First-principles data

WC predicts that tetragonal Mo4W5 in I4/mmm (under an applied pressure of 10 GPa) has a V/N of 15.2 A^3/atom.
PET-OMat-S (machine-learned potential) gives orthorhombic Pb3SnS3Se in Pmmm a V/N of 27.3 A^3/atom.
DFT-HSE06 predicts that cubic ZnAgPdHf in F-43m has a V/N of 16.9 A^3/atom.
optB88-vdW predicts that monoclinic SnHfSe2Te2 in C2/m has a V/N of 30.3 A^3/atom.
optPBE-vdW gives Li2AgPS4 in I-42m a V/N of 20.3 A^3/atom.
DFT-r2SCAN predicts that cubic Be4Te3O in P-43m has a V/N of 17.8 A^3/atom.
DFT-HSE06 predicts that rhombohedral Cd5S3Se2 in R-3m has a V/N of 21.3 A^3/atom.
MACE-MPA-0 (machine-learned potential) predicts that tetragonal yttrium orthoniobate has a V/N of 13.0 A^3/atom. In the lab, YNbO4 (C2/c) shows a volume of 12.22 Å³/atom (diffraction).
PBEsol+D3 gives BaSrTe2 in R-3m (-1.5% uniaxial strain along [11-20]) a V/N of 37.8 A^3/atom.
r2SCAN+D3(BJ)-ATM predicts that CuMg2AlS4 in I-42m has a V/N of 20.2 A^3/atom.
DFT (LDA) predicts that cubic Sn3Ge in Fm-3m has a V/N of 23.5 A^3/atom.
Stillinger-Weber (force field) gives cinnabar cadmium(II) telluride in P3121 a V/N of 32.1 A^3/atom. Experiment gives CdTe (F-43m) a volume of 34.01 Å³/atom (diffraction).